According to r2SCAN+rVV10, C14H14N4Se4 (No. 2) (remark: doubtful: the gap is so narrow that the bands may be crossed or inverted) has a calculated minimum direct band gap of 0.116 eV.
According to HSE06+D3(BJ), Pt3Se10SnZr (No. 156) (biaxial ε∥ = +1.6%, (0001) plane) has a calculated Eg of 0.00 eV.
According to PBEsol+DMFT, D019 InNi3 (-2.4% [0001] uniaxial strain, lateral dimensions fixed) has a maximum dynamically screened moment of a d shell in the paramagnetic state of 0.166 μB, an instantaneous d-shell moment (maximum over sites) of 0.999 μB and an effective mass enhancement of 1.806.
At the r2SCAN+D3(BJ) level, C18H12 (No. 15) (external pressure of 1.5 GPa) shows an electron band mass of 1.05 mₑ.
At the r2SCAN+rVV10 level, Br8C5F4N2O (No. 15) shows a theoretical density of 3.480 g cm⁻³, a mean nearest-neighbour distance of 1.644 angstrom, a unit cell dimension a of 12.94 angstrom, a b-axis length of 14.14 angstrom, a unit-cell parameter c of 8.578 angstrom and an angle β between the conventional lattice vectors a and c of 94.77 degrees.
At the DFT-PBEsol level, Hf3O8Zr (No. 115) shows a unit cell dimension a of 3.561 angstrom, a unit-cell parameter c of 10.29 angstrom, a theoretical density of 9.611 g cm⁻³, a mean nearest-neighbour distance of 2.062 angstrom, a shortest Zr nearest-neighbour distance of 2.070 angstrom and a maximum first-shell Zr–neighbour separation r_max of 2.070 angstrom.
According to DFT (r2SCAN), Ca2Ge2P2PdRh3 (No. 5) has a unit cell dimension a of 5.788 angstrom, a b-axis length of 10.11 angstrom, a unit-cell parameter c of 5.797 angstrom, a theoretical density of 6.879 g cm⁻³, a mean nearest-neighbour distance of 2.535 angstrom and an angle β between the conventional lattice vectors a and c of 90.39 degrees.
According to DFT (r2SCAN), F6PdZr (No. 148) (external pressure of 1.5 GPa) has a unit cell dimension a of 5.094 angstrom, a unit-cell parameter c of 14.91 angstrom, a theoretical density of 4.633 g cm⁻³, a mean nearest-neighbour distance of 2.034 angstrom, a shortest Zr nearest-neighbour distance of 2.018 angstrom and a maximum first-shell Zr–neighbour separation r_max of 2.018 angstrom.
According to DFT-PBEsol, Nb2MoCu (P4/mmm) has a calculated Eg of 0.00 eV.
According to DFT-PBEsol, Cu2MnZn (No. 123) (biaxial ε∥ = -1.5%, (001) plane) has a lattice strain perpendicular to the (001) planes of 2.298 %.
At the hybrid DFT (HSE06) level, P5TiY4 (No. 87) (remark: doubtful: it includes the strain energy of another functional's geometry) shows an E_f of -1.64 eV per atom.
At the hybrid DFT (HSE06) level, Cr2N5Nb2Ta (No. 1) shows an average DOS within approximately ±0.4 eV of the Fermi level of 0.229 states/eV per atom, a spin polarisation near the Fermi level of -16.55 % and a maximum spin magnetic moment on a single atom of 2.427 μB.
At the DFT-PBEsol level, Ag2ZnSiS4 (Pc) (+1.5% uniaxial strain along [010]) shows a directionally averaged hole effective mass (harmonic mean) of 0.778 mₑ, an E_strained − E_unstrained of 0.781 meV atom⁻¹ and a uniaxial stress σ (positive in tension) of 0.881 GPa.
At the r2SCAN+SOC level, CGaTi2 (No. 160) shows an atomic volume of 13.6 Å3/atom.
According to DFT (LDA), CI2La2 (No. 164) (remark: doubtful: the gap is so narrow that the bands may be inverted) has a directionally averaged hole effective mass (harmonic mean) of 1.572 mₑ.
At the hybrid DFT (HSE06) level, rhombohedral KNbO3 (R3m) shows a calculated minimum direct band gap of 4.878 eV.
According to DFT (LDA), Hf3Te2 (No. 139) (uniaxial strain ε = +1.5% along [100]) has an average DOS within approximately ±0.2 eV of the Fermi level of 0.486 states/eV per atom.
According to SOGGA, Cd2FePt3 (No. 123) (fixed FePt3Zn2 cell) has a magnetic moment of 0.56 μB per atom.
According to hybrid DFT (HSE06), ZnWN2 (P63/mmc) has a calculated Eg of 0.91 eV.
At the r2SCAN+rVV10 level, BiNi2GaO6 (R3) shows a maximum spin magnetic moment on a single atom of 1.587 μB.
According to HSEsol, chi-Co3W (biaxial ε∥ = -1.2%, (0001) plane) has a calculated Eg of 0.00 eV.
At the DFT-PBEsol level, LaCoO3 (Imma) shows a maximum first-shell La–neighbour separation r_max of 2.492 angstrom.
According to DFT-PBEsol, LiRuSiTa (No. 216) has a lowest q = 0 optical phonon frequency ν_opt (minus sign if imaginary) of 213.1 cm^-1, an average high-frequency dielectric constant of 21.22, a mean long-wavelength refractive index of 4.606 and a refractive index difference ne − no of 0.000.
At the rVV10 level, C14H8Fe2N6O4S4 (No. 2) (external pressure of 4 GPa) shows an atomic volume of 10.6 Å3/atom. In experiments on C14H8Fe2N6O4S4 (P-1) at ambient pressure, the volume is 12.81 Å³/atom (273 K, diffraction).